Simulation summary

compound; space group; case; method; remark; result; lab value
Mn2NiSn; P4/mmm; -; PBEsol; -; cell volume per atom 14 Å3/atom; -
CuNbO3; No. 14; +2% biaxial strain in the (001) plane, other dimensions held; evGW@r²SCAN; -; calculated band gap 1.8 eV; unstrained CuNbO3 (C2/m): band gap = 2.0 eV
MgPb2ZnTe4; No. 82; -; HSE06; -; calculated band gap 1.4 eV; -
ScTaPd6; No. 65; -; r2SCAN; -; "mean density of states in a window of roughly ±0.4 eV centred on E_F 0.481 states/eV per atom; ΔE vs. P4/mmm order 1.575 meV atom⁻¹"; -
NbCo4Pt; No. 216; -; HSE06; doubtful; heat of formation -0.3 eV per atom; -
germanium diselenide; No. 92; -; PBEsol; -; harmonic mean of the directional hole effective masses 0.594 mₑ; -
CsKBi3; No. 69; -; MS-PBEl; doubtful: it includes the strain energy of another functional's geometry; heat of formation -0.3 eV per atom; -
Cu3TeSe3Br; No. 160; -; r2SCAN; -; calculated lowest direct band-gap energy E_dir 0.862 eV; -
MnCo6; No. 12; -; HISS; -; calculated band gap 0.0 eV; -
C10H16N2O2; P-1; -; GW (G0W0 from PBEsol); -; calculated lowest direct band-gap energy E_dir 5.347 eV; -
Li2C2N2TeSe; No. 156; -; r2SCAN; -; cell volume per atom 26 Å3/atom; -
CaH2S2; No. 164; -; r²SCAN+rVV10; -; heat of formation -1.1 eV per atom; -
PoBiBr; P3m1; -; rev-vdW-DF2; -; cell volume per atom 36 Å3/atom; -
HgCu5; No. 189; -; HSE06; doubtful: it includes the strain energy of another functional's geometry; heat of formation 0.0 eV per atom; -
Ge3Si3N8; No. 146; -1.5% biaxial strain in the (0001) plane; GW (G0W0 from r²SCAN); -; calculated band gap 5.2 eV; -
Ba2Mg4PbSn3; No. 115; on the lattice of Ba2Mg4GaSn3; r2SCAN; -; "mean nearest-neighbour distance 3.021 angstrom; ⟨d_NN⟩ (Pb site, 4-fold coordination) 2.933 angstrom"; -
MgBeSnPbAs4; No. 5; -; rev-vdW-DF2; doubtful: it includes the strain energy of another functional's geometry; heat of formation -0.1 eV per atom; -
Ca5Au2; No. 15; -1.2% uniaxial strain along [010]; PET-OMAD-S (machine-learned potential); -; cell volume per atom 30 Å3/atom; unstrained Ca5Au2 (C2/c): volume = 31.50 Å³/atom (diffraction)
C2CuN2Se2; No. 12; at 2 GPa; LDA; -; cell volume per atom 15 Å3/atom; -
LiCd2GaS4; I-42m; -; LAK; doubtful: it includes the strain energy of another functional's geometry; heat of formation -1.1 eV per atom; -
Ti5Pb; No. 65; -; HSE06; -; cell volume per atom 18 Å3/atom; -
ZrTeS4; No. 10; -; r²SCAN+D3(BJ); -; "lattice constant a 5.827 angstrom; unit-cell edge length b 3.721 angstrom; unit-cell edge length c 6.558 angstrom; calculated density 4.053 g/cm^3; mean nearest-neighbour distance 2.586 angstrom; conventional-cell β 90.52 degrees"; -
La4IrO7; No. 12; at 4 GPa; vdW-DF-cx; -; mean density of states in a window of roughly ±0.4 eV centred on E_F 0.245 states/eV per atom; -
Cs3Na3Bi2; No. 156; -; HSE06; -; calculated lowest direct band-gap energy E_dir 0.205 eV; -
Y3Lu3Al2N; No. 42; -; HSE06; -; calculated band gap 0.0 eV; -
Ag2YGaGeO6; No. 5; on the lattice of Ag2InGaGeO6; PBEsol; -; calculated lowest direct band-gap energy E_dir 1.528 eV; -
Hf3ZrC2; No. 166; -; PBEsol; -; cell volume per atom 16 Å3/atom; -
In2AlP3; No. 139; on the lattice of In2AlAs3; r2SCAN; -; mean density of states in a window of roughly ±0.2 eV centred on E_F 0.481 states/eV per atom; -
In4AlSb2As3; No. 160; -; MACE-MPA-0 (machine-learned potential); -; softest optical mode frequency at q = 0 (negative if unstable) 27.91 1/cm; -
LaSm3N4; Pm-3m; -3.6% uniaxial strain along [110]; PBEsol; doubtful: the average over energy may be far from the value at the Fermi level itself, and can even change the other way; mean density of states in a window of roughly ±0.2 eV centred on E_F 2.460 states/eV per atom; -
Pb3ZnHg2Te6; No. 65; -; r2SCAN; -; mean density of states in a window of roughly ±0.4 eV centred on E_F 0.289 states/eV per atom; -
Hf3Cu; No. 123; -; r2SCAN; -; "mean density of states in a window of roughly ±0.2 eV centred on E_F 0.796 states/eV per atom; avg. Fermi velocity v_F 2.740 10⁵ m/s; shear modulus (VRH average) 53.99 GPa; modulus of elasticity (Hill average) 140.7 GPa; ν_H 0.303; aggregate compressional wave velocity V_P 3.861 km s⁻¹"; -